{"compound": "La3WO6Cl3", "space_group": "P63/m, No. 176", "system": "(10-10) facet", "method": "r2SCAN meta-GGA", "specific surface energy [J m-2]": 0.51}
{"compound": "Pb21CoV7O32(PO4)6", "space_group": "R3", "method": "HSE06 hybrid DFT", "calculated band gap [eV]": 2.81}
{"compound": "W3Ni4Pt2", "space_group": "Immm", "system": "neutral Ni vacancy", "method": "r2SCAN meta-GGA", "vacancy-induced change in total magnetic moment [μ_B]": 0.00}
{"compound": "SnTa2TeO10", "space_group": "P1, No. 1", "system": "(01-1) facet", "method": "r2SCAN meta-GGA", "specific surface energy [J m-2]": 1.07}
{"compound": "YCu6Ga6", "space_group": "Immm, No. 71", "method": "r2SCAN meta-GGA", "formation energy [eV atom⁻¹]": -0.30}
{"compound": "MnSn3O8", "space_group": "Pmmm, No. 47", "system": "(010) facet", "method": "r²SCAN+rVV10", "remark": "may be polar", "specific surface energy [J m-2]": 1.59}
{"compound": "ordered Hf0.5Ti0.5Se1.5S0.5", "space_group": "Pm, No. 6", "method": "the study of doping limits (r²SCAN+rVV10, against HSE06's band edges)", "VBM-referenced Fermi energy at the hole-doping limit [eV]": -0.10, "n-type doping limit (E_CBM − EF) [eV]": -0.52}
{"compound": "In7Ga8SbP16", "space_group": "I-42m", "method": "r²SCANh", "V/N [Å³ per atom]": 23.1}
{"compound": "Ta7Hg2C6", "space_group": "P-3m1, No. 164", "system": "spin polarisation off", "method": "r2SCAN meta-GGA", "ρ_calc [g/cm3]": 14.86, "atomization energy per atom [eV atom⁻¹]": 7.37, "total DOS at the Fermi energy [per eV per atom]": 0.383}
{"compound": "NaAg3O4", "space_group": "P21/c, No. 14", "method": "r2SCAN meta-GGA", "shear modulus [GPa]": 25, "elastic modulus (E) [GPa]": 68}
{"compound": "ordered CrBr1.5Cl1.5", "space_group": "R3, No. 146", "method": "r²SCAN+U+rVV10", "V/N [Å³ per atom]": 24.5}
{"compound": "silicon carbide", "space_group": "Cmc21, No. 36", "method": "r2SCAN meta-GGA", "ρ_calc [g/cm3]": 3.03, "energy relative to competing phases [meV/atom]": 140, "atomization energy per atom [eV atom⁻¹]": 6.30, "experiment": "SiC (2H wurtzite, P63mc): density 3.2 g/cm³ (single crystal, X-ray density, X-ray diffraction); SiC (zinc blende, F-43m): cohesive energy 1185 kJ/mol"}
{"compound": "PmCd2F7", "space_group": "I4/m, No. 87", "method": "r²SCAN+rVV10", "shear modulus [GPa]": 37, "elastic modulus (E) [GPa]": 99}
{"compound": "B11 TiCu", "method": "r2SCAN meta-GGA", "formation energy [eV atom⁻¹]": -0.14, "experiment": "formation enthalpy -19.2 kJ/mol (powder, high-temperature calorimetry)"}
{"compound": "ordered Mg0.5Hg0.5Te", "space_group": "R3m, No. 160", "method": "HSEsol", "calculated band gap [eV]": 0.98}
{"compound": "LiAg3O4", "space_group": "P-43n", "method": "r2SCAN meta-GGA", "V/N [Å³ per atom]": 12.1}
{"compound": "3R-gallium selenide", "method": "HSE06 hybrid DFT", "calculated band gap [eV]": 1.83, "experiment": "band gap 2.0 eV"}
{"compound": "BaYZr3Os2SnS", "space_group": "P4/nmm", "method": "r2SCAN meta-GGA", "remark": "the magnetic order is undecided", "maximum on-site magnetic moment [μ_B]": 0.07, "magnetisation μ0M [T]": 0.02, "magnitude of the spin polarisation of the Fermi-level density of states [%]": 27, "energy by which FM order is favored over the best competing order [meV per magnetic atom]": 0.0}
{"compound": "Fe2RhBO6", "space_group": "Pna21, No. 33", "method": "r²SCAN+U", "ρ_calc [g/cm3]": 5.51, "energy relative to competing phases [meV/atom]": 20}
{"compound": "lanthanum tantalate", "space_group": "P2/c, No. 13", "method": "evGW0", "calculated band gap [eV]": 6.57}
{"compound": "RbCuZnTe2", "space_group": "Cm, No. 8", "system": "spin polarisation off", "method": "r2SCAN meta-GGA", "calculated min. direct gap [eV]": 1.38}
{"compound": "K2Sb4O11", "space_group": "C2/m, No. 12", "method": "HSE06 hybrid DFT", "calculated min. direct gap [eV]": 3.93}
{"compound": "Os3Ir2ZnSi4", "space_group": "R-3m", "system": "compare: mixture", "method": "DFT-LDA", "volume V calculated within the local density approximation (LDA) [Å³ per atom]": 12.59, "formation energy in the local density approximation [eV atom⁻¹]": -0.406}
{"compound": "ScNbBi2", "space_group": "Pmma, No. 51", "method": "r²SCAN+rVV10", "V/N [Å³ per atom]": 25.9}
{"compound": "FeSiN2", "space_group": "Pna21", "method": "r2SCAN meta-GGA", "shear modulus [GPa]": 96, "elastic modulus (E) [GPa]": 249}
{"compound": "HgAl2SiAs4", "space_group": "I212121", "method": "r²SCAN+rVV10", "shear modulus [GPa]": 40, "elastic modulus (E) [GPa]": 101}
{"compound": "Sr3SnSe2S2", "space_group": "Cm, No. 8", "method": "r²SCAN+rVV10", "shear modulus [GPa]": 24, "elastic modulus (E) [GPa]": 61}
{"compound": "LiTlSe2", "space_group": "I-42d, No. 122", "method": "HSE06 hybrid DFT", "calculated min. direct gap [eV]": 1.64, "calculated band gap with SOC [eV]": 1.50}
{"compound": "cesium tantalate", "space_group": "Pbcm, No. 57", "system": "(110) facet", "method": "r2SCAN meta-GGA", "specific surface energy [J m-2]": 0.25}
{"compound": "Ba3Y2Ag2O5Te2", "space_group": "Cmc21", "method": "r2SCAN meta-GGA", "magnetic moment per atom [μB/atom]": 0.00}
{"compound": "Cd6ZnSb2Te4", "space_group": "C2, No. 5", "method": "r²SCAN+rVV10", "formation energy [eV atom⁻¹]": -0.32}
{"compound": "Ga2AlN3", "space_group": "Cmc21", "method": "r²SCAN+rVV10", "energy relative to competing phases [meV/atom]": 1, "atomization energy per atom [eV atom⁻¹]": 5.07}